## δ′-NbN (P63/mmc)
HSE06 results
volume: 10.4 Å³ per atom
experiment: volume 10.55 Å³/atom (diffraction)

## CaYIr2Ga (Imm2), +4.5% shear strain between [001] and [100]
OFR2 results
density of states within about 0.2 eV of the Fermi level: 0.538 states/eV per atom
energy relative to the unstrained cell: 5.067 meV/atom
shear stress: 2.146 GPa

## Tl4AgBr3I2 (C2/m), on the lattice of Tl4InBr3I2
r2SCAN results
theoretical smallest direct gap: 2.794 eV

## Tl3SbS3 (R3m)
LDA results
volume: 25.1 Å³ per atom

## TaRh3 (P63/mmc)
r2SCAN results
volume: 14.4 Å³ per atom
experiment: TaRh3 (Pm-3m): volume 14.38 Å³/atom (diffraction)

## β′-MoO3 (P21/c), +6.75% shear strain between [010] and [001]
PBEsol results
remark: without LO-TO splitting
top optical phonon: 1009 cm⁻¹
experiment: unstrained MoO3 (α, orthorhombic, Pnma): highest zone-centre phonon 995 cm⁻¹ (powder, Raman-active modes only, Raman scattering)

## Cd4BeS5 (I-4m2)
MS1 results
remark: doubtful: it includes the strain energy of another functional's geometry
energy of formation: -0.68 eV per atom

## antiferroelectric KCN, +6.75% shear strain between [001] and [100]
SCAN0 results
theoretical smallest direct gap: 8.063 eV

## BeZnPb2Sb3P (P1)
r2SCAN results
density of states within about 0.2 eV of the Fermi level: 0.097 states/eV per atom

## V3CrB2 (Fmm2)
r2SCAN results
density: 6.207 g/cm³
mean distance to the nearest neighbour: 2.224 Å
lattice constant a: 4.363 Å
lattice constant b: 7.420 Å
lattice constant c: 7.485 Å
mean distance from Cr to its 15 nearest neighbours: 2.586 Å

## Hf3TaCN3 (Pm-3m)
r²SCAN+SOC results
theoretical band gap: 0.00 eV

## GaAl2Bi3 (Imm2)
TM results
energy of formation: 0.19 eV per atom

## Ta3Mo2Rh (P4/mmm)
PET-OMAD-S (machine-learned potential) results
shear modulus (Hill average): 74.11 GPa
Young's modulus (Hill average): 200.3 GPa
elastic constant C11: 332.4 GPa
elastic constant C12: 194.0 GPa
elastic constant C13: 148.9 GPa
elastic constant C33: 373.8 GPa

## HgGa4Bi4Se (R3m)
PBEsol+D3(BJ) results
remark: doubtful: it includes the strain energy of another functional's geometry
energy of formation: 0.07 eV per atom

## NbWAu2 (Pmmm), on the lattice of NbWIr2
AM05 results
theoretical band gap: 0.00 eV

## Cu3AgCl4 (I-42m), +1.6% biaxial strain in the (001) plane
r²SCAN+D4 results
energy relative to the unstrained cell: 0.550 meV/atom
mean in-plane stress, positive in tension: 0.274 GPa

## CsKNa2Te2 (P4mm)
PBEsol+SOC results
hole mass (harmonic mean over directions): 0.836 m_e

## LaNi2PN (Cmcm)
HSE06 results
volume: 13.6 Å³ per atom

## α-cristobalite SiO2, +1% biaxial strain in the (001) plane, other dimensions held
r2SCAN results
energy relative to the unstrained cell: 0.169 meV/atom
mean in-plane stress, positive in tension: 0.603 GPa

## BaSr2CaTe4 (P2/m), -0.5% biaxial strain in the (100) plane
r²SCAN+SOC results
theoretical band gap: 1.75 eV

## Sc2LaCu (P4mm)
PET-OMat-S (machine-learned potential) results
elastic constant C44: 27.69 GPa
Poisson's ratio (Hill average): 0.316
longitudinal speed of sound in a polycrystal: 4.028 km/s
transverse speed of sound in a polycrystal: 2.088 km/s
elastic Debye temperature: 240.4 K

## NaLiSe (P4/nmm)
LDA results
remark: without LO-TO splitting
top optical phonon: 419 cm⁻¹

## Ti3Mo2Zr3C8 (P3m1)
PBEsol results
bulk modulus: 173 GPa

## alpha-GeTe (R3m)
HSE06 results
theoretical band gap: 0.93 eV
experiment: optical gap 0.8 eV (crystalline, approximate absorption edge, probably Burstein-shifted above the true gap)